Al4NbGa3 (space group I4/mmm); r2SCAN meta-GGA; formation energy: 0.00 eV/atom
trigonal Al₂CuGeO₆ (space group P3̄m1, no. 164); HSE06+D3(BJ); net magnetic moment: 0.11 μB/atom
Ba4NiBiO8 (space group Cmmm), +1.5% uniaxial strain along [001]; PBEsol+DMFT; largest lasting moment of a d shell in the paramagnet: 0.611 μB; largest instantaneous moment of a d shell: 1.312 μB; mass enhancement of the quasiparticles: 2.415
triclinic C₁₈H₁₆N₄O₂ (space group P1̄, no. 2), pressurized to 2 GPa; rVV10 (remark: doubtful); hole mass (harmonic mean over directions): 3.532 m_e
hexagonal NbKSe₂ (space group P6₃/mmc, no. 194); SG4; volume: 22.1 Å³/atom; vs experimental value: volume 22.34 Å³/atom (diffraction)
Hf3FeIr2 (space group P4/mmm), +2.4% biaxial strain in the (001) plane, other dimensions held; SOGGA (remark: doubtful); density of states within about 0.2 eV of the Fermi level: 0.666 states/eV per atom
perovskite-type CdGeO₃; HSE06 hybrid DFT; calculated band gap: 2.89 eV
cubic Ta₂PbKO₆ (space group Fm3̄m, no. 225), -1% strain applied along the [110] axis; r2SCAN meta-GGA; calculated band gap: 0.00 eV
orthorhombic WLaO₄ (space group Cmmm, no. 65); DFT (PBEsol); formation energy: -2.57 eV/atom
orthorhombic Li₂O (space group Pnma, no. 62), (100) biaxial strain, ε∥ = +3%, ε⊥ = 0; r2SCAN meta-GGA; mean electron effective mass: 0.80 m_e
cubic BN (space group F4̄3m, no. 216); GW (G₀W₀@PBE); calculated band gap: 6.12 eV; vs experimental value: band gap 6.1 eV (cubic)
orthorhombic AlGaS₃ (space group Cmc2₁, no. 36); r²SCAN+D3(BJ); volume: 19.4 Å³/atom
MnFeNi2 (space group Pmmm), +1.5% uniaxial strain along [001]; MEAM (force field) (remark: not the ground state); energy relative to the unstrained cell: 1.465 meV/atom; uniaxial stress, positive in tension: 2.626 GPa
tetragonal MnHg₄Se₄Te (space group I4̄, no. 82); DFT-LDA; volume: 27.6 Å³/atom
monoclinic BaTeH₆ (space group C2, no. 5); DFT (PBEsol); bulk modulus: 23 GPa
rhombohedral FeRh₄ (space group R3̄m, no. 166); HSEsol; density of states within about 0.2 eV of the Fermi level: 0.680 states/eV per atom; spin polarisation near the Fermi level: -12.57 %; largest spin moment on one atom: 3.471 μB
rhombohedral Zn₂SbTi₃O₈ (space group R3̄m, no. 166), +1% isotropic strain within the (101̄0) plane; MACE-MPA-0 (machine-learned potential); volume: 12.1 Å³/atom
Sr6IrO (space group P-31m), +0.8% uniaxial strain along [0001]; HISS; density of states within about 0.2 eV of the Fermi level: 0.567 states/eV per atom; energy relative to the unstrained cell: 0.537 meV/atom; uniaxial stress, positive in tension: 0.492 GPa
NiSiP2 (space group Ima2); MACE-MPA-0 (machine-learned potential); formation energy: -0.28 eV/atom
trigonal Zn₅MgSe₄Te₂ (space group P31m, no. 157); DFT (PBEsol); hole mass (harmonic mean over directions): 0.264 m_e
monoclinic TiZnMgO₄ (space group Cm, no. 8); r2SCAN meta-GGA; onset of strong absorption (10 per μm): 3.606 eV; reflectance at 589 nm: 14.47 %; refractive index at 589 nm: 2.228; extinction coefficient at 589 nm: 0.000; refractive index at 193 nm: 2.181; extinction coefficient at 193 nm: 1.205
tetragonal AgCsF₄ (space group P4/mmm, no. 123); r2SCAN meta-GGA; density: 4.716 g/cm³; mean distance to the nearest neighbour: 2.212 Å; lattice constant a: 4.179 Å; lattice constant c: 6.387 Å; mean distance from the Ag site to its 6 nearest neighbours: 2.048 Å
HgScAlSe2Te2 (space group C2); HSE06 hybrid DFT; calculated band gap: 1.57 eV
TiN (space group P-6m2); SevenNet-l3i5 (machine-learned potential); shear modulus (Hill average): 153.3 GPa; Young's modulus (Hill average): 384.7 GPa; elastic constant C11: 492.9 GPa; elastic constant C12: 163.1 GPa; elastic constant C13: 35.76 GPa; elastic constant C33: 943.4 GPa; vs experimental value: TiN (Fm-3m): shear modulus 173 GPa (Brillouin scattering), Young's modulus 450 GPa (298 K)
RbLiSe (space group P4/nmm); DFT (PBEsol); lowest optical phonon at the zone centre (negative if imaginary): 68.27 cm⁻¹; mean electronic relative permittivity: 4.213; long-wavelength refractive index (mean over directions): 2.053; birefringence (extraordinary less ordinary index): -0.060
PdAgZnAl (space group F-43m); r²SCAN+SOC; formation energy: -0.40 eV/atom
rhombohedral Mg₄Ge₃Se₅Te₂ (space group R3m, no. 160), -2% isotropic strain within the (0001) plane; r2SCAN meta-GGA; mean electron effective mass: 0.26 m_e
Co6PtNi5 (space group Immm); MACE-MPA-0 (machine-learned potential); volume: 11.4 Å³/atom
BaLuCuFeO5 (space group P4mm); r2SCAN meta-GGA (remark: not the ground state); formation energy: -2.41 eV/atom
Sc2PSe (space group Pmmn), on the lattice of Sc2AsSe; optB86b-vdW; density of states within about 0.2 eV of the Fermi level: 0.374 states/eV per atom
tetragonal MoFeO₄Cl (space group P4/nmm, no. 129); rVV10; net magnetic moment: 0.00 μB/atom
hexagonal MoWS₄ (space group P6̄m2, no. 187), P6̄m2-ordered, unlike-pair fraction 0%; HSE06+D3; calculated band gap: 1.50 eV; vs experimental value: MoWS4 (alloy, P63/mmc): band gap 1.4 eV (photoluminescence at ambient conditions)